According to HISS, Sb substituting for In in InGaZnO4 in R3m (1 in 4) has a computed widest gap near the Fermi level of 2.209 eV and a computed gap between filled and empty levels of 2.209 eV. In experiments on undoped InGaZnO4 (R-3m), the band gap is 3.5 eV (single crystal). According to DFT (r2SCAN), Ca substituting for Sr (3-fold site) in Sr2ZnAsBi in P-1 (1 in 12) has a computed widest gap near the Fermi level of 0.515 eV and a computed gap between filled and empty levels of 0.515 eV. According to DFT (PBEsol), tungsten on the germanium site in GeSe2 in I-42d, no. 122 (1 out of 10) (remark: doubtful) has a computed widest gap near the Fermi level of 0.573 eV. In experiments on undoped GeSe2 (amorphous), the optical gap is 2.2 eV (optical absorption). According to hybrid DFT (HSE06), SnGe5Se3Te3 in Cm, no. 8 has a computed widest gap near the Fermi level of 0.664 eV and a computed gap between filled and empty levels of 0.664 eV. According to hybrid DFT (HSE06), neutral interstitial niobium in Ba2BiNbO6 in R3, no. 146 (30-site supercell) has a computed widest gap near the Fermi level of 1.933 eV and a computed gap between filled and empty levels of 0.000 eV. In experiments on Ba2BiNbO6 (double perovskite, R-3), the band gap is 2.8 eV (film, 300 K, UV-vis-NIR absorption). According to AM05, Mg3Zn3S4Se2 in P3m1, no. 156 has a computed widest gap near the Fermi level of 1.991 eV and a computed gap between filled and empty levels of 1.991 eV. At the DFT (LDA) level, a neutral molybdenum vacancy in ordered W0.5Mo0.5Se2 in R3m, no. 160 (24-site supercell) shows a computed widest gap near the Fermi level of 0.390 eV and a computed gap between filled and empty levels of 0.000 eV. Experiment gives W0.5Mo0.5Se2 (monolayer, P63/mmc) an optical gap of 1.65 eV (monolayer, 12 K, photoluminescence). According to DSH, lanthanum on the yttrium site in perovskite YScO3 (1 out of 8) has a computed widest gap near the Fermi level of 7.700 eV and a computed gap between filled and empty levels of 7.700 eV. Experiment gives YScO3 (amorphous) a band gap of 6.0 eV (film). At the hybrid DFT (HSE06) level, stannite Cu2CdGeTe4 (remark: doubtful) shows a computed widest gap near the Fermi level of 0.685 eV. At the hybrid DFT (HSE06) level, tetragonal LaVO4 in I41/amd, no. 141 shows a computed widest gap near the Fermi level of 4.677 eV and a computed gap between filled and empty levels of 4.677 eV. Experimentally, LaVO4 (monoclinic monazite, P21/c) has a band gap of 3.5 eV (powder). According to HSEsol, hydrogen on the oxygen site (3-fold site) in M-type LuTaO4 in C2/c, no. 15 (12.5% H doping) has a computed widest gap near the Fermi level of 3.547 eV, a computed gap between filled and empty levels of 1.641 eV, a net spin moment of the cell of 1 μB and a largest spin moment on one atom of 0.647 μB. According to HISS, a neutral antimony vacancy in a sheet of SbAsO3 (30-site supercell) has a computed widest gap near the Fermi level of 2.920 eV, a computed gap between filled and empty levels of 2.417 eV, a net spin moment of the cell of 1 μB and a largest spin moment on one atom of 0.232 μB. At the DFT (LDA) level, a neutral interstitial hydrogen atom in NaHgBiF6 in P3, no. 143 (27-site supercell) shows a computed widest gap near the Fermi level of 2.469 eV and a computed gap between filled and empty levels of 0.101 eV. According to hybrid DFT (HSE06), SrTiO3 in R-3c, no. 167 has a computed widest gap near the Fermi level of 3.385 eV and a computed gap between filled and empty levels of 3.385 eV. In the lab, SrTiO3 (Pm-3m) shows a band gap of 3.2 eV (298 K). At the DFT (PBEsol) level, a neutral oxygen vacancy (next to 2 Li and 2 Nb) in Li2TaNbO6 in Pmm2, no. 25 (40-site supercell) (remark: doubtful: the moment doesn't fit the electron count, so bands are partly filled on this k-mesh) shows a computed widest gap near the Fermi level of 2.241 eV and a computed gap between filled and empty levels of 0.000 eV. At the hybrid DFT (HSE06) level, RbGeF2Cl in P21/m, no. 11 shows a computed widest gap near the Fermi level of 4.700 eV and a computed gap between filled and empty levels of 4.700 eV. According to DFT (r2SCAN), Ga substituting for Sn (site 1 of 2) in MgHgSn2As4 in I-4 (1 in 8) has a computed widest gap near the Fermi level of 0.221 eV and a computed gap between filled and empty levels of 0.000 eV. According to DFT (LDA), a neutral platinum vacancy (site 1 of 3) in Pt3SnSeS7 in Cm, no. 8 (24-site supercell) has a computed widest gap near the Fermi level of 0.491 eV and a computed gap between filled and empty levels of 0.491 eV. According to hybrid DFT (HSE06), In2Ga2P3As in P1, no. 1 has a computed widest gap near the Fermi level of 1.246 eV and a computed gap between filled and empty levels of 1.246 eV. According to hybrid DFT (HSE06), a neutral S-on-Se antisite in Cd2Zn2S3Se in R3m (32-atom cell) has a computed widest gap near the Fermi level of 2.275 eV and a computed gap between filled and empty levels of 2.275 eV. At the HISS+SOC level, a neutral tin vacancy (next to 6 S) in a sheet of ordered SnTe0.25S1.75 (36-site supercell) shows a computed widest gap near the Fermi level of 1.597 eV and a computed gap between filled and empty levels of 1.597 eV. At the r2SCAN+D3(BJ)-ATM level, a neutral oxygen vacancy (site 9 of 10) in In2SiO5 in P-1, no. 2 (32-site supercell) shows a computed widest gap near the Fermi level of 2.598 eV and a computed gap between filled and empty levels of 2.598 eV. According to DD-r2SCANH, rhodium on the copper site in CuCNS in P63mc, no. 186 (25% Rh doping) has a computed widest gap near the Fermi level of 0.988 eV, a computed gap between filled and empty levels of 0.000 eV, a net spin moment of the cell of 0.080 μB and a largest spin moment on one atom of 0.061 μB. Experimentally, undoped CuCNS (P63mc) has a band gap of 3.6 eV. At the vdW-DF-cx level, wurtz-stannite AgCd2GaS4 shows a computed widest gap near the Fermi level of 1.165 eV and a computed gap between filled and empty levels of 1.165 eV. As measured, it has an optical gap of 2.15 eV (orthorhombic, 300 K). At the CAM-B3LYP level, RbLaTl2Br6 in R3, no. 146 shows a computed widest gap near the Fermi level of 7.589 eV and a computed gap between filled and empty levels of 7.589 eV. According to BEEF-vdW, platinum on the tin site in 2H-SnS2 in P-3m1, no. 164 (1 out of 9) has a computed widest gap near the Fermi level of 1.667 eV and a computed gap between filled and empty levels of 1.667 eV. Measurements on undoped SnS2 (P-3m1) find a band gap of 2.34 eV (indirect absorption edge at 5-300 K). According to DFT (LDA), S in P3221, no. 154 has a computed widest gap near the Fermi level of 2.130 eV and a computed gap between filled and empty levels of 2.130 eV. Measurements on S (Fddd) find a band gap of 2.6 eV (300 K). According to hybrid DFT (HSE06), a neutral selenium antisite on the gold site (2-fold site) in ScAuOSe in P21, no. 4 (32-site supercell) has a computed widest gap near the Fermi level of 1.479 eV and a computed gap between filled and empty levels of 0.000 eV. At the Hartree-Fock level, orthorhombic perovskite BaTiO3 shows a computed widest gap near the Fermi level of 12.54 eV and a computed gap between filled and empty levels of 12.54 eV. Experimentally, BaTiO3 (P4mm) has a band gap of 3.3 eV (n-type). According to DFT (PBEsol), zirconium on the yttrium site (next to 6 N and 2 O) in YTaN2O in Pmc21, no. 26 (1 out of 8) has a computed widest gap near the Fermi level of 1.478 eV and a computed gap between filled and empty levels of 0.000 eV. Experiment gives undoped YTaN2O (alloy, Pnma) a band gap of 2.1 eV (diffuse reflectance). At the hybrid DFT (HSE06) level, indium on the titanium site in Ti2SnO6 in P-31m, no. 162 (1 out of 6) shows a computed widest gap near the Fermi level of 3.251 eV, a computed gap between filled and empty levels of 0.000 eV, a net spin moment of the cell of 1 μB and a largest spin moment on one atom of 0.099 μB. According to hybrid DFT (HSE06), a neutral arsenic vacancy (site 1 of 4) in GaAl6As7 in I-4m2, no. 119 (28-site supercell) has a computed widest gap near the Fermi level of 0.634 eV and a computed gap between filled and empty levels of 0.000 eV.